First-principles data

crystal & space group & case & functional & remark & result & experiment \\
\hline
HoVO4 & I41/amd & - & r²SCAN & - & orientation-averaged shear modulus G 56.1 GPa; Young's modulus (isotropic average) 149 GPa; orientation-averaged Poisson's ratio 0.331; elastic modulus C11 270 GPa; elastic modulus C12 52.8 GPa; elastic modulus C13 92.1 GPa & C11 = 246.4 GPa \\
α-dysprosium(III) sulfide & - & single point on the r2SCAN geometry & G₀W₀@r²SCAN & 4f levels left out & theoretical band gap 1.91 eV & band gap = 1.77 eV (orthorhombic) \\
smithsonite (zinc carbonate) & R-3c & - & r²SCAN, Reuss's bound at 300 K & - & B_0 122 GPa & bulk modulus = 124 GPa \\
Sc5Sn3 & P6_3/mcm & - & vdW-DF2 & - & volume 24.8 Å3/atom & volume = 22.85 Å³/atom (diffraction) \\
cubic magnesium silicide & - & - & r²SCAN0 & of the electrons alone, at long wavelengths & refraction index 3.40; birefringence δ 0.000 & refractive index = 4 (at 550 nm, approximate value) \\
beta-sodium disulfide & - & - & OFR2 & - & lattice parameter a 4.421 Å; lattice parameter c 10.090 Å & a = 4.494, c = 10.228 Å (β, Li2O2 type, X-ray diffraction) \\
ZnTe (zinc telluride) & F-43m & - & OFR2 & - & E_form -0.49 eV/atom & formation enthalpy = -117.57 kJ/mol, or -0.60927 eV/atom \\
hexagonal rhenium diboride & - & - & r²SCAN & - & lattice parameter a 2.902 Å & a = 2.9, c = 7.476 Å (powder X-ray diffraction) \\
BiTeI (bismuth telluroiodide) & P3m1 & - & PBEsol, harmonic, on the crystal relaxed again in that & without LO-TO splitting & highest Γ-point phonon frequency 150 cm-1 & highest zone-centre phonon = 150 cm⁻¹ (trigonal layered ambient-pressure phase, single crystal, polarised Raman spectroscopy) \\
rock-salt titanium nitride & - & - & r²SCAN+D4 & the same as without the splitting, since it is a metal in r²SCAN+D4 & highest zone-center phonon frequency with LO-TO splitting 530 cm-1 & - \\
monoclinic nickel diphosphide & - & - & r²SCAN & - & theoretical E_g (direct) 0.56 eV & optical gap = 0.73 eV (300 K, direct) \\
L12 TaRh3 & Pm-3m & - & revTPSS & - & net magnetization 0.00 μB per atom & - \\
BiPS4 (bismuth thiophosphate) & Ibca & - & r²SCAN-L & - & volume 24.6 Å3/atom & volume = 24.13 Å³/atom (diffraction) \\
Na2WO4 (sodium tungstate) & Fd-3m & - & revPBE & - & lattice parameter a 9.393 Å & a = 9.108 Å (spinel) \\
Na5Al3F14 & P4/mnc & - & PBE0 & - & lattice parameter a 7.043 Å; lattice parameter c 10.452 Å & a = 7.02, c = 10.38 Å (K7_5) \\
YAG (Y3Al5O12) & Ia-3d & on the r2SCAN structure & LAK & - & theoretical band gap 5.28 eV & band gap = 6.5 eV \\
CrF2 (chromium(II) fluoride) & P2_1/c & - & revPBE & - & Cr spin magnetic moment m_s 3.02 Bohr magnetons & ordered moment = 4 μB (distorted rutile, for Cr) \\
TiFe & Pm-3m & - & rev-vdW-DF2 & - & elastic modulus C33 401 GPa; elastic modulus C44 75.6 GPa; elastic modulus C66 75.6 GPa & C44 = 74.9 GPa (B2 (CsCl type), ultrasonic resonance and velocity) \\
demicheleite-(Br) (bismuth sulfobromide) & Pnma & - & HSE06 & - & E_form -0.58 eV/atom & formation enthalpy = -0.581 eV per atom (give or take 0.02, at 298 K, from decomposition pressures) \\
Hg3AsS4Cl & P6_3mc & - & BEEF-vdW & - & theoretical band gap 1.53 eV & band gap = 2.41 eV (optical absorption) \\
GaV4S8 & F-43m & - & r²SCAN0 & - & volume 18.7 Å3/atom & volume = 17.34 Å³/atom (diffraction) \\
scheelite lithium gadolinium fluoride & - & - & HSE06+D3 & - & theoretical band gap 10.13 eV & - \\
fluorite cadmium fluoride & Fm-3m & - & LDA & - & orientation-averaged shear modulus G 35.8 GPa; Young's modulus (isotropic average) 98.2 GPa; orientation-averaged Poisson's ratio 0.371; elastic modulus C11 205 GPa; elastic modulus C12 87.9 GPa; elastic modulus C13 87.9 GPa & shear modulus = 33.01 GPa (fluorite, 295 K, Hill average of single-crystal constants, ultrasonic pulse), Poisson's ratio = 0.36 (fluorite, 295 K, Hill average of single-crystal constants, ultrasonic pulse), C11 = 182.7 GPa (fluorite, single crystal, 300 K, ultrasonic), C12 = 66.2 GPa (fluorite, single crystal, 295 K) \\
α-MnS & Fm-3m & on the r2SCAN structure & HSE06 & - & theoretical band gap 2.87 eV & - \\